First-principles data

According to DFT-PBE, Zr2GeSiO8 (Cmm2, no. 35) has a theoretical largest eigenvalue gap in the neighborhood of the Fermi level of 2.467 eV and a theoretical HOMO-LUMO energy gap ΔE_HL of 2.467 eV. According to WC, a sheet of SnSb2Te4 has a theoretical largest eigenvalue gap in the neighborhood of the Fermi level of 0.584 eV and a theoretical HOMO-LUMO energy gap ΔE_HL of 0.584 eV. According to DFT (LDA), a neutral O interstitial in InGa2P3 (I-4m2) (30-atom cell) has a theoretical largest eigenvalue gap in the neighborhood of the Fermi level of 0.991 eV and a theoretical HOMO-LUMO energy gap ΔE_HL of 0.991 eV. At the DFT (LDA) level, substitutional S on the P site (site 3 of 3) in B6P5N (Cm, no. 8) (with 20% sulfur) shows a theoretical largest eigenvalue gap in the neighborhood of the Fermi level of 0.594 eV and a theoretical HOMO-LUMO energy gap ΔE_HL of 0.000 eV. At the HSEsol level, a neutral Sc-on-In antisite defect (site 2 of 2) in YSc5In2N8 (R3m, no. 160) (simulation box of 48 atoms) shows a theoretical largest eigenvalue gap in the neighborhood of the Fermi level of 1.603 eV and a theoretical HOMO-LUMO energy gap ΔE_HL of 1.603 eV. At the DFT-r2SCAN level, substitutional Co on the Ga site in gallium fluoride (GaF3) (R-3c, no. 167) (1-in-8 replacement) shows a theoretical largest eigenvalue gap in the neighborhood of the Fermi level of 1.726 eV and a theoretical HOMO-LUMO energy gap ΔE_HL of 0.000 eV. Measurements on undoped GaF3 (R-3c) find a band gap of 9.8 eV. According to DFT-HSE06, substitutional Zn on the In site (site 1 of 2) in ScIn2Al3N6 (P3m1, no. 156) (1-in-6 replacement) (remark: doubtful: the moment doesn't fit the electron count, so bands are partly filled on this k-mesh) has a theoretical largest eigenvalue gap in the neighborhood of the Fermi level of 1.212 eV, a theoretical HOMO-LUMO energy gap ΔE_HL of 0.000 eV, a net magnetic moment of the simulation cell (spin only) of 0.775 μ_B and a largest single-site spin moment (m_max) of 0.195 μ_B. At the DFT-r2SCAN level, TiGe3Si2N8 (Pm, no. 6) shows a theoretical largest eigenvalue gap in the neighborhood of the Fermi level of 2.530 eV and a theoretical HOMO-LUMO energy gap ΔE_HL of 2.530 eV. At the DFT-PBE level, a neutral O monovacancy (site 1 of 2) in barium stannate (BaSnO3) (Cmmm, no. 65) (biaxial ε_∥ = -1.2% on (110), 30 atoms/cell) shows a theoretical largest eigenvalue gap in the neighborhood of the Fermi level of 0.253 eV and a theoretical HOMO-LUMO energy gap ΔE_HL of 0.253 eV. When undoped BaSnO3 (perovskite, Pm-3m) is measured, the band gap is 3.1 eV. At the DFT (LDA) level, a neutral P monovacancy (site 5 of 6) in GaAl5P6 (Cm, no. 8) (simulation box of 36 atoms) shows a theoretical largest eigenvalue gap in the neighborhood of the Fermi level of 0.948 eV and a theoretical HOMO-LUMO energy gap ΔE_HL of 0.000 eV. At the DFT-r2SCAN level, substitutional Mg on the Al site (site 1 of 3) in GaAl3N4 (Pm, no. 6) (1-in-12 replacement) shows a theoretical largest eigenvalue gap in the neighborhood of the Fermi level of 4.006 eV and a theoretical HOMO-LUMO energy gap ΔE_HL of 0.000 eV. In experiments on Al0.75Ga0.25N (alloy, wurtzite, P63mc), the band gap is 5.25 eV (film, 300 K, deep-UV photoluminescence). At the HSE06@PBE level, a neutral S monovacancy (next to 3 W) in WMoS2Te2 (P3m1, no. 156) (simulation box of 24 atoms) shows a theoretical largest eigenvalue gap in the neighborhood of the Fermi level of 0.842 eV and a theoretical HOMO-LUMO energy gap ΔE_HL of 0.842 eV.